First-principles data

1. PdAg5 in Cmmm: HSE06 volume per atom 17 Å³ per atom
2. Ga2Rh2Ge in P-3m1, trigonal: r2SCAN volume per atom 15 Å³ per atom
3. AuGeAs2 in C2/m, monoclinic, biaxially strained by +3% in the (100) plane: MACE-MPA-0 (machine-learned potential) volume per atom 22 Å³ per atom
4. CuNiRhHf in Pmmm, orthorhombic: r2SCAN volume per atom 14 Å³ per atom
5. BaSrCa2Sb2O in I4mm: SevenNet-0 (machine-learned potential) volume per atom 30 Å³ per atom
6. Au2S in Pn-3m, cubic, at a pressure of 4 GPa: rMS-RPBEl volume per atom 23 Å³ per atom; vs expt.: Au2S (Pn-3m) at ambient pressure: volume 21.09 Å³/atom (diffraction)
7. BiGa4Sb3 in P-43m, cubic: PET-MAD-S 1.6 (machine-learned potential) volume per atom 30 Å³ per atom
8. GaZnPd4Sc2 in P4/mmm, tetragonal: MACE-MPA-0 (machine-learned potential) volume per atom 16 Å³ per atom
9. Mo3V2Zr in P2/m, monoclinic: HSE06 volume per atom 16 Å³ per atom
10. Ta2Ti2CN in P-3m1: r2SCAN+SOC volume per atom 13 Å³ per atom
11. Ni2LuSi2 in I4/mmm, tetragonal, uniaxially strained by +1% along [100]: r2SCAN volume per atom 14 Å³ per atom
12. NiPdNbTa in P4mm, tetragonal: rSCAN volume per atom 15 Å³ per atom
13. Y2CS in P63/mmc, hexagonal: r2SCAN volume per atom 19 Å³ per atom
14. FrRuF6 in R-3: r2SCAN+rVV10 volume per atom 17 Å³ per atom
15. Cd2HgSe3 in Cc, monoclinic: BEEF-vdW volume per atom 31 Å³ per atom
16. MgSeO4 in I-4, tetragonal: MACE-MPA-0 (machine-learned potential) volume per atom 20 Å³ per atom